DFT results

| Compound | Symmetry | Case | Method | Result | experiment |
|---|---|---|---|---|---|
| AgLiNb2O6 | R3, #146 | - | DFT (PBE) | calculated density 5.500 g/cm3; mean nearest-neighbour distance 1.964 Å; cell length a 5.422 Å; c-axis lattice parameter 14.11 Å; average distance from the Ag site to its 6 nearest neighbors 2.534 Å | - |
| aluminum nitride (AlN) | P6_3/mmc, #194 | - | rVV10 | calculated density 2.160 g/cm3; mean nearest-neighbour distance 1.807 Å; cell length a 3.130 Å; c-axis lattice parameter 7.425 Å; average distance from the Al site to its 3 nearest neighbors 1.807 Å | AlN (P63mc): density 3.3 g/cm³ (ceramic, 99% purity); AlN (graphite-like (g-AlN), P63/mmc): a = 3.08 Å (film, few-monolayer epitaxial layer on nitrided Si(111)) |
| ClFSn | P4/nmm, #129 | - | DFT (PBE) | calculated density 4.716 g/cm3; mean nearest-neighbour distance 2.693 Å; cell length a 4.031 Å; c-axis lattice parameter 7.505 Å; average distance from the Sn site to its 4 nearest neighbors 2.515 Å | - |
| S4Sb3 | P6_3/m, #176 | - | DFT (PBE) | calculated density 4.559 g/cm3; mean nearest-neighbour distance 2.687 Å; cell length a 10.47 Å; c-axis lattice parameter 3.789 Å; average distance from the Sb site to its 8 nearest neighbors 3.121 Å | - |
| HfO6RuSr2 | P4/mcc, #124 | - | DFT-LDA | calculated density 7.397 g/cm3; mean nearest-neighbour distance 2.096 Å; cell length a 5.588 Å; c-axis lattice parameter 7.919 Å | - |
| wurtzite ZnTe | P63mc | - | DFT (PBEsol) | calculated density 5.732 g/cm3; mean nearest-neighbour distance 2.627 Å; cell length a 4.281 Å; c-axis lattice parameter 7.046 Å; average distance from the Zn site to its 4 nearest neighbors 2.628 Å | a = 4.27, c = 6.99 Å (diffraction); ZnTe (F-43m): density 5.64 g/cm³ (300 K) |
| manganese mononitride (MnN) | Fm-3m, #225 | - | DFT (PBEsol) | calculated density 6.873 g/cm3; mean nearest-neighbour distance 2.027 Å; cell length a 4.054 Å; minimum Mn–neighbor distance d_min 2.027 Å | - |
| Sn2Sb2O7 | P21/c | - | DFT (PBEsol) | calculated density 4.711 g/cm3; mean nearest-neighbour distance 1.955 Å; cell length a 5.537 Å; b-axis lattice constant 9.824 Å; c-axis lattice parameter 8.645 Å; conventional unit cell angle β 117.3 deg | - |
| TaTiN2 | Imm2 | Imm2 order with 75% unlike pairs | DFT (PBE) | calculated density 10.27 g/cm3; mean nearest-neighbour distance 2.190 Å | - |
| AlGaO6Sc2 | R3, #146 | - | DFT (r2SCAN) | calculated density 4.517 g/cm3; mean nearest-neighbour distance 1.946 Å; cell length a 5.106 Å; c-axis lattice parameter 13.80 Å; average distance from the Ga site to its 6 nearest neighbors 2.014 Å | - |
| SbSe3 | P4/mmm, #123 | - | DFT (PBEsol) | calculated density 6.311 g/cm3; mean nearest-neighbour distance 2.811 Å; cell length a 2.889 Å; c-axis lattice parameter 11.31 Å; average distance from the Sb site to its 6 nearest neighbors 2.879 Å | - |
| AgHF2 | R-3m | at 4 GPa | DFT (PBEsol) | calculated density 5.509 g/cm3; mean nearest-neighbour distance 1.453 Å; shortest F nearest-neighbour distance 1.136 Å; longest center-to-vertex distance in the F coordination polyhedron 1.136 Å; volumetric strain -20.50 % | - |
| AgCdO2 | R-3m | - | DFT (PBEsol) | calculated density 8.309 g/cm3; mean nearest-neighbour distance 2.316 Å; cell length a 3.297 Å; c-axis lattice parameter 16.06 Å; average distance from the Ag site to its 6 nearest neighbors 2.350 Å | - |
| spinel Y2CdS4 | Fd-3m | +1% biaxial strain in the (001) plane | DFT (r2SCAN) | calculated density 3.877 g/cm3; mean nearest-neighbour distance 2.623 Å; shortest Cd nearest-neighbour distance 2.578 Å; longest center-to-vertex distance in the Cd coordination polyhedron 2.578 Å; strain along the (001) plane normal -1.279 % | unstrained Y2CdS4 (spinel, Fd-3m): density 3.94 g/cm³ (calculated from X-ray cell) |
| CuGaSTe | R3m, #160 | - | DFT (PBEsol) | calculated density 5.459 g/cm3; mean nearest-neighbour distance 2.344 Å; cell length a 3.969 Å; c-axis lattice parameter 19.59 Å; average distance from the Cu site to its 3 nearest neighbors 2.317 Å | - |
| Pt7Sb | Fm-3m, #225 | - | DFT (PBE) | calculated density 19.01 g/cm3; mean nearest-neighbour distance 2.842 Å; cell length a 8.040 Å; average distance from the Sb site to its 12 nearest neighbors 2.842 Å | - |
| Ga5N6Sc | Cm, #8 | - | DFT (PBEsol) | calculated density 5.588 g/cm3; mean nearest-neighbour distance 1.953 Å; cell length a 11.85 Å; b-axis lattice constant 3.231 Å; c-axis lattice parameter 7.664 Å; conventional unit cell angle β 104.7 deg | - |
| rutile tin dioxide | - | - | DFT (PBEsol) | calculated density 6.850 g/cm3; mean nearest-neighbour distance 2.066 Å; cell length a 4.769 Å; c-axis lattice parameter 3.212 Å; average distance from the Sn site to its 6 nearest neighbors 2.069 Å | density 6.85 g/cm³ (rutile), a = 4.738, c = 3.188 Å (rutile, 299 K, X-ray diffraction) |
| AgKO6Se | P312, #149 | under 12 GPa pressure | DFT (PBE) | calculated density 4.663 g/cm3; mean nearest-neighbour distance 1.893 Å | - |
| ReSSe | P-6m2, #187 | - | PBE+D3(BJ) | calculated density 9.210 g/cm3; mean nearest-neighbour distance 2.467 Å; cell length a 3.164 Å; c-axis lattice parameter 12.37 Å; average distance from the Re site to its 6 nearest neighbors 2.467 Å | - |
| B2Ga3N6Sb | P3m1, #156 | - | rev-vdW-DF2 | calculated density 5.174 g/cm3; mean nearest-neighbour distance 1.842 Å; cell length a 2.933 Å; c-axis lattice parameter 18.81 Å; average distance from the Sb site to its 4 nearest neighbors 2.357 Å | - |
| tantalum nitride (TaN) | P6_3/mmc, #194 | - | DFT (PBE) | calculated density 15.04 g/cm3; mean nearest-neighbour distance 2.219 Å; cell length a 2.969 Å; c-axis lattice parameter 5.636 Å; average distance from the Ta site to its 6 nearest neighbors 2.219 Å | a = 3.048, c = 4.918 Å (diffraction); TaN (hexagonal): density 13.7 g/cm³ (298 K) |
| CuSbSeTe | R3m, #160 | - | DFT (r2SCAN) | calculated density 6.110 g/cm3; mean nearest-neighbour distance 2.680 Å; cell length a 4.133 Å; c-axis lattice parameter 21.60 Å; average distance from the Cu site to its 6 nearest neighbors 2.774 Å | - |
| GeZrSi2O8 | I-4m2 | - | DFT (PBEsol) | calculated density 4.712 g/cm3; mean nearest-neighbour distance 1.702 Å; cell length a 6.394 Å; c-axis lattice parameter 6.000 Å; average distance from the Ge site to its 8 nearest neighbors 2.111 Å | - |